Computed values

DFT-r2SCAN predicts that a statistically disordered mixed crystal of MnCoSiGe (Ge content 50%) (Pnma, No. 62) has an average volume per atom of 12.5 Å3/atom.

DFT-r2SCAN predicts that NpB2C (R-3m, No. 166) has an average volume per atom of 11.4 Å3/atom.

DFT-r2SCAN predicts that a statistically disordered mixed crystal of Sr0.65Ca0.35WO4 (I4_1/a, No. 88) has an average volume per atom of 14.1 Å3/atom.

DFT-r2SCAN gives Ba8Bi4O17 (P1) an average volume per atom of 18.3 Å3/atom.

r2SCAN+rVV10 gives a random alloy of Sn0.259Hf0.741Se2 (P-3m1) an average volume per atom of 25.8 Å3/atom.

DFT-r2SCAN predicts that a statistically disordered mixed crystal of La2Bi0.267Te0.733O2 (I4/mmm, No. 139) has an average volume per atom of 23.0 Å3/atom.

r2SCAN+U predicts that a statistically disordered mixed crystal of Ni0.875Zn0.125WO4 (P2/c, No. 13) has an average volume per atom of 10.8 Å3/atom.

r2SCAN+rVV10 predicts that Sc4SbTe3 (I4/mmm) has an average volume per atom of 25.2 Å3/atom.

r2SCAN+rVV10 gives Hg2NpO4 (P-1) an average volume per atom of 16.5 Å3/atom.

DFT-r2SCAN predicts that In3Pd2 (P-3m1, No. 164) has an average volume per atom of 20.0 Å3/atom.

DFT-r2SCAN predicts that a statistically disordered mixed crystal of ScV0.5P0.5O4 (I4_1/amd, No. 141) has an average volume per atom of 11.1 Å3/atom.

r2SCAN+rVV10 gives C3H4CuN3S (P2_1/c, No. 14) an average volume per atom of 9.8 Å3/atom. Measurements on it find a volume of 10.38 Å³/atom (296 K, diffraction).